First-principles data

According to r2SCAN meta-GGA, the (010) surface of Ti2Ta2Zn (Fmmm) (6.5 Å film) has a calculated Eg of 0.00 eV.
According to r2SCAN meta-GGA, Y4RuIr2 (R-3m) has an E_f of -0.71 eV atom⁻¹.
According to BEEF-vdW, the GaNiPtSc(11-20) surface (P-6m2, no. 187) (10.4 Å slab) has an electron work function of 4.39 eV.
At the r2SCAN meta-GGA level, the neutral niobium vacancy (V_Nb) in Co4NbNi (F-43m, no. 216) (24-site supercell) shows a mean radial shift ⟨Δr⟩ of the defect's first neighbours (negative if inward) of -0.006 Å and a largest displacement of a host atom of 0.062 Å.
According to HSE06 hybrid DFT, the Pb3Se2SnTe2(010) surface (Cm, no. 8) (6.6 Å slab) has a calculated direct gap Eg,dir of 0.964 eV.
According to DFT (PBEsol), Bi substituting for Sb in In3AlP3Sb (Pm) (1 in 4) has a substitution energy E_sub of 0.52 eV.
According to r2SCAN meta-GGA, Pt substituting for Fe (next to 12 Ni) in MnFe3Ni8 (F222) (1 in 9) has a substitution energy E_sub of 0.01 eV.
At the TM level, iridium replacing zinc (Ir_Zn) in chalcopyrite-type GeP2Zn (1 of 8 replaced) shows a calculated largest eigenvalue gap in the neighborhood of the Fermi level of 0.456 eV and a calculated highest occupied to lowest unoccupied eigenvalue gap of 0.000 eV. Experimentally, undoped GeP2Zn (I-42d) has a band gap of 2.0 eV (single crystal, absorption edge and electroreflectance).
According to r2SCAN meta-GGA, a neutral B vacancy in CrGaB2O6 (R-3) (40-atom cell) has a net spin magnetic moment per cell of 9 Bohr magnetons and a maximum site-projected spin moment of 2.865 Bohr magnetons.
At the rVV10 level, Al2CaGa2 (P4/nmm, no. 129) shows a near-Fermi-level density of states (DOS, window half-width ≈ 0.2 eV) of 0.225 states/eV per atom.
According to PET-OMat-S (machine-learned potential), the neutral manganese vacancy (Vac_Mn) in MnSe3V (Pm, no. 6) (30-atom host supercell, chemical potentials taken from the elemental phases) (remark: doubtful: it includes the strain energy of another functional's geometry) has an E_form of 0.85 eV.
At the r2SCAN+D3(BJ) level, the neutral sulfur vacancy (V_S) (site 1 of 5) in Hf4S10Ti (P-3m1, no. 164) (45-site supercell) shows a mean radial shift ⟨Δr⟩ of the defect's first neighbours (negative if inward) of 0.295 Å and a largest displacement of a host atom of 0.319 Å.